- Mg2Li2CS (P4mm, No. 99): PBEsol electron band mass 0.21 m₀
- Ag2CeP2 (P4/nmm, No. 129): PBEsol largest atomic spin magnetic moment 0.827 Bohr magnetons
- pre-perovskite PbTiO3 (I4/m), +2.25% biaxial strain in the (001) plane, other dimensions held: PBE total energy per atom referenced to zero strain 4.825 meV per atom, mean in-plane stress σ∥ (positive = tensile) 2.125 GPa
- SnCuNi2 (F-43m, No. 216), at 4 GPa: PBE V/N 13.2 Å³ per atom; vs observed: SnCuNi2 (Fm-3m) at ambient pressure: volume 13.05 Å³/atom (diffraction)
- wurtzite InN (P63mc, No. 186): GFN1-xTB (tight binding) modulus of rigidity (Hill average) 28.56 GPa, Young's modulus E in the Hill approximation 76.22 GPa, elastic stiffness constant C11 118.8 GPa, elastic stiffness constant C12 56.95 GPa, elastic stiffness constant C13 52.31 GPa, elastic stiffness constant C33 130.8 GPa; vs observed: C12 104 GPa (wurtzite, 300 K); InN (P63mc): C11 225 GPa (film, grazing-incidence inelastic x-ray scattering), C13 108 GPa (film, grazing-incidence inelastic x-ray scattering), C33 265 GPa (film, grazing-incidence inelastic x-ray scattering)
- Zn2Ca3O5 (R-3m, No. 166): MACE-MPA-0 (machine-learned potential) modulus of rigidity (Hill average) 37.40 GPa, Young's modulus E in the Hill approximation 102.2 GPa, elastic stiffness constant C11 197.2 GPa, elastic stiffness constant C12 108.1 GPa, elastic stiffness constant C13 76.04 GPa, elastic stiffness constant C33 237.1 GPa
- SnSiO4 (P321, No. 150): r²SCAN calculated lowest direct bandgap 2.931 eV
- K2NiF4-type MnRb2F4, -0.75% biaxial strain in the (001) plane: PBEsol a 4.181 Å, c lattice constant 13.81 Å, density ρ 4.152 g/cm³, mean nearest-neighbor separation 2.291 Å, minimum first-shell coordination distance d_min of Mn 2.091 Å, distance from manganese to the furthest atom in its first coordination sphere 2.106 Å; vs observed: unstrained MnRb2F4 (K2NiF4 type, I4/mmm): density 3.95 g/cm³ (293 K, pycnometry); unstrained MnRb2F4 (tetragonal K2NiF4 type, I4/mmm): a = 4.215, c = 13.77 Å
- α-quartz-type GaAsO4 (P3121), +1.6% biaxial strain in the (10-10) plane: PET-MAD-S 1.6 (machine-learned potential) total energy per atom referenced to zero strain 1.681 meV per atom, mean in-plane stress σ∥ (positive = tensile) 1.240 GPa
- Zn2Te3O8 (C2/c, No. 15), +3% biaxial strain in the (001) plane: PBEsol distance from zinc to the furthest atom in its first coordination sphere 2.245 Å, strain component in the direction normal to (001) -2.098 %
- AgCu2Sb (R-3m), at 4.5 GPa: LDA DOS within ~0.2 eV of EF 0.322 states/eV per atom
- Ni2CoCu3P3 (Amm2, No. 38): PBE enthalpy of formation -0.25 eV/atom